According to r2SCAN+D3(BJ), Sn$_2$SiS$_2$Se$_4$ (P3m1, trigonal) (external pressure of 2 GPa) (remark: without LO-TO splitting) has a highest phonon wavenumber at q = 0 (without LO–TO splitting) of 460 cm-1.
According to r²SCAN, Ba$_6$HfO$_8$ (Fm$\bar{3}$m, cubic) (external pressure of 2 GPa) (remark: without LO-TO splitting) has a highest phonon wavenumber at q = 0 (without LO–TO splitting) of 563 cm-1.
At the PET-OMat-S (machine-learned potential) level, CaIrCoSi2 (I-4m2) (remark: without LO-TO splitting) shows a highest phonon wavenumber at q = 0 (without LO–TO splitting) of 413 cm-1.
According to optB88-vdW, HfSeTe (P3m1, trigonal) (remark: without LO-TO splitting) has a highest phonon wavenumber at q = 0 (without LO–TO splitting) of 190 cm-1.
At the r²SCAN level, Hf$_4$Cr (I4/m, tetragonal) (in the Hf$_4$W lattice) (remark: without LO-TO splitting) shows a highest phonon wavenumber at q = 0 (without LO–TO splitting) of 221 cm-1.
According to GGA-PBEsol, Y$_3$Zr (Pm$\bar{3}$m, cubic) (remark: without LO-TO splitting) has a highest phonon wavenumber at q = 0 (without LO–TO splitting) of 151 cm-1.
According to HSE, Fe$_2$Pd$_2$Al (R$\bar{3}$m, rhombohedral) (remark: without LO-TO splitting) has a highest phonon wavenumber at q = 0 (without LO–TO splitting) of 294 cm-1.
At the PET-OMat-S (machine-learned potential) level, PrAgGa$_2$Al (I$\bar{4}$m2, tetragonal) (remark: without LO-TO splitting) shows a highest phonon wavenumber at q = 0 (without LO–TO splitting) of 250 cm-1.
According to GGA-PBEsol, Sc$_3$Sn (P6$_3$/mmc, hexagonal) (remark: without LO-TO splitting) has a highest phonon wavenumber at q = 0 (without LO–TO splitting) of 252 cm-1.
At the r²SCAN level, tantalum phosphide (TaP) (I4$_1$md, tetragonal) (under biaxial strain of -1.6% in the (001) plane) (remark: without LO-TO splitting) shows a highest phonon wavenumber at q = 0 (without LO–TO splitting) of 416 cm-1. In the lab, unstrained TaP (non-centrosymmetric body-centred tetragonal (NbAs type), I41md) shows a highest zone-centre phonon of 410.9 cm⁻¹ (single crystal, 300 K, polarized micro-Raman).
According to GGA-PBEsol, Cd$_2$HgSeTe$_2$ (Cm, monoclinic) (remark: without LO-TO splitting) has a highest phonon wavenumber at q = 0 (without LO–TO splitting) of 176 cm-1.
At the r²SCAN level, AuGaSe2 (P42/m) (+1% biaxial strain in the (110) plane) (remark: without LO-TO splitting) shows a highest phonon wavenumber at q = 0 (without LO–TO splitting) of 281 cm-1.
According to LDA, TaMnIrAl (F$\bar{4}$3m, cubic) (uniaxially strained by +1.5% along [111], zero transverse strain) (remark: without LO-TO splitting) has a highest phonon wavenumber at q = 0 (without LO–TO splitting) of 315 cm-1.
According to BEEF-vdW, NaAgTiF6 (P312) (remark: without LO-TO splitting) has a highest phonon wavenumber at q = 0 (without LO–TO splitting) of 547 cm-1.
At the GGA-PBEsol level, wurtzite-derived Mg$_2$PN$_3$ (under biaxial strain of +2% in the (100) plane) (remark: without LO-TO splitting) shows a highest phonon wavenumber at q = 0 (without LO–TO splitting) of 972 cm-1.
At the PET-OMat-S+D3(BJ) (machine-learned potential) level, ordered In$_{0.2}$Ga$_{0.8}$As (I$\bar{4}$m2, tetragonal) (remark: without LO-TO splitting) shows a highest phonon wavenumber at q = 0 (without LO–TO splitting) of 269 cm-1.